compound & space group & case & experimental value & method & remark & result \\
\hline
Ag3Al & Pm-3m & on the lattice of Ag3In & - & MS-PBEl & - & mean density of states in a window of roughly ±0.2 eV centred on E$_F$ 0.314 states/eV per atom; mean Fermi velocity ⟨v$_F$⟩ 11.47 10⁵ m/s \\
delta-hafnium mononitride & - & (111) plane strained biaxially by +2%, remaining dimensions unchanged & HfN (Fm-3m): plasma energy 8.09 eV (film, 295 K, Drude-Lorentz fit to published optical spectra), plasma energy 8.01 eV (film, 295 K, Drude-Lorentz fit to published optical spectra) & PBEsol & - & mean density of states in a window of roughly ±0.2 eV centred on E$_F$ 0.310 states/eV per atom; mean Fermi velocity ⟨v$_F$⟩ 10.60 10⁵ m/s; direction-averaged Drude plasma frequency 8.968 eV; intraband plasma energy for polarisation parallel to the basal plane 8.995 eV; Drude plasma energy ħω_p along the c axis 8.915 eV; (ρλ)_avg over directions 6.772 10⁻¹⁶ Ω m² \\
B20 manganese silicide & P2$_1$3 & - & ordered moment 0.4 μB (B20, for Mn, approximate, low-temperature helical phase) & TPSS & - & mean density of states in a window of roughly ±0.2 eV centred on E$_F$ 0.532 states/eV per atom; spin polarization around the Fermi energy -63.81 %; highest spin moment of any atom 1.044 μ_B \\
AgZnGaS3 & Cm & - & - & PET-OMAD-S (machine-learned potential) & without LO-TO splitting & maximum zone-center phonon frequency (no LO-TO splitting) 377 cm-1 \\
HfZrCO & R3m & - & - & HSE06 & - & calculated energy band gap 0.00 eV \\
orthorhombic Mg$_5$Se$_3$Te$_2$ & Imm2 & - & - & TASK & - & harmonic average of the effective mass of holes over crystal directions 0.689 m_0 \\
Ba2AgCuTe2F2 & P-4m2 & at 4 GPa & - & r²SCAN+D3(BJ)-ATM & without LO-TO splitting & maximum zone-center phonon frequency (no LO-TO splitting) 268 cm-1 \\
monoclinic NbTaBaO$_6$ & Cm & - & - & PET-MAD-S 1.6+D3(BJ) (machine-learned potential) & - & V/N 15.5 Å³ per atom \\
hexagonal Ni$_6$TiHf & P$\bar{6}$m2 & - & - & PBEsol & - & formation energy per atom -0.50 eV atom⁻¹ \\
triclinic CuSrLiCl$_5$F & P1 & - & - & TM & - & highest spin moment of any atom 0.802 μ_B \\
monoclinic YGd$_3$O$_4$F$_4$ & Cm & - & - & SevenNet-0 (machine-learned potential) & - & modulus of rigidity (Hill average) 53.73 GPa; isotropic Young's modulus in the Voigt–Reuss–Hill (VRH) scheme 139.6 GPa; Γ-point frequency of the computational cell's topmost phonon branch 516.8 cm-1; energy of mixing ΔE$_{mix}$ (reference states: GdOF and YOF, both in space group R$\bar{3}$m) 1.072 meV atom⁻¹; Poisson's ratio from the Hill-averaged bulk and shear moduli 0.299; longitudinal acoustic velocity (polycrystalline average) 5.200 km/s \\
rhombohedral CdBe$_3$S$_2$Se$_2$ & R3m & - & - & PBEsol & - & Debye temperature Θ$_D$ from the average sound velocity 385.2 K \\
tetragonal Al$_3$Pt$_2$Ru & P4/mmm & - & - & LDA & - & mean density of states in a window of roughly ±0.4 eV centred on E$_F$ 0.254 states/eV per atom \\
monoclinic Ga$_2$Ni$_2$LaMg & C2/m & - & - & HSE06 & - & V/N 18.2 Å³ per atom \\
tetragonal GaAlCuAgTe$_4$ & I$\bar{4}$ & - & - & LDA & - & polycrystalline shear wave velocity 1.956 km/s; Debye temperature Θ$_D$ from the average sound velocity 215.2 K \\
triclinic V$_3$NbSe$_{10}$ & P1 & - & - & PET-OMat-S (machine-learned potential) & - & polycrystalline shear wave velocity 2.104 km/s; Debye temperature Θ$_D$ from the average sound velocity 248.8 K \\
tetragonal SnHg$_2$GeP$_4$ & I$\bar{4}$ & - & - & HSE06 & - & electron band mass 0.04 m_0 \\
triclinic WCrCl$_5$F & P1 & - & - & HSE06 & not the ground state & highest spin moment of any atom 2.533 μ_B \\
tetragonal La$_2$SrO$_2$F$_4$ & I4/mmm & - & - & HSE06 & - & V/N 14.9 Å³ per atom \\
trigonal SnAuAs & P3m1 & - & - & HSE06 & - & lowest optical-branch frequency at the BZ center (negative for an imaginary mode) 88.53 cm-1 \\
TiSiTa2C4 & P2/m & - & - & vdW-DF2 & - & calculated energy band gap 0.00 eV \\
tetragonal AuRuOsSc$_3$ & I4/mmm & - & - & PBEsol & - & formation energy per atom -0.63 eV atom⁻¹ \\
orthorhombic Cu$_2$PtNiSr$_4$P$_4$ & Imm2 & - & - & r²SCAN & - & V/N 20.8 Å³ per atom \\
ScInSb2Te6 & R3m & - & - & r²SCAN+rVV10 & - & mean density of states in a window of roughly ±0.2 eV centred on E$_F$ 0.171 states/eV per atom \\
rhombohedral Au$_2$Mo$_3$Ti$_3$ & R32 & - & - & PBEsol & - & bulk modulus B$_0$ 202 GPa \\
tetragonal AgTiZr & I4mm & - & - & RPA@r²SCAN & - & formation energy per atom -0.07 eV atom⁻¹ \\
monoclinic Sr$_3$BaI$_4$Br$_4$ & Pm & - & - & optB88-vdW & doubtful: it includes the strain energy of another functional's geometry & energy of mixing ΔE$_{mix}$ (reference states: BaIBr and SrIBr, both in space group Pnma) 3.886 meV atom⁻¹ \\
triclinic Zr$_2$TiSe$_3$S$_3$ & P1 & in the HfZr$_2$Se$_3$S$_3$ lattice & - & MACE-MPA-0+D3(BJ) (machine-learned potential) & - & lowest optical-branch frequency at the BZ center (negative for an imaginary mode) 55.15 cm-1 \\
Ga2AlPSb2 & Imm2 & - & - & PBEsol & - & formation energy per atom -0.19 eV atom⁻¹ \\
Zn2Al2Se5 & P-3m1 & - & - & HSE06+D3 & - & calculated energy band gap 1.26 eV \\
trigonal Ga$_8$TeSe$_7$ & P3m1 & +1.5% uniaxial deformation along [11$\bar{2}$0] & - & rVV10 & doubtful: the gap is so narrow that the bands may be crossed or inverted & calculated smallest valence-to-conduction band gap at the same k-point 0.067 eV \\
orthorhombic Sn$_4$SrSeS$_4$ & Imm2 & - & - & HSE06 & doubtful: it includes the strain energy of another functional's geometry & energy of mixing ΔE$_{mix}$ (reference states: SrSn$_4$Se$_5$ and SrSn$_4$S$_5$, both in space group Immm) -2.428 meV atom⁻¹ \\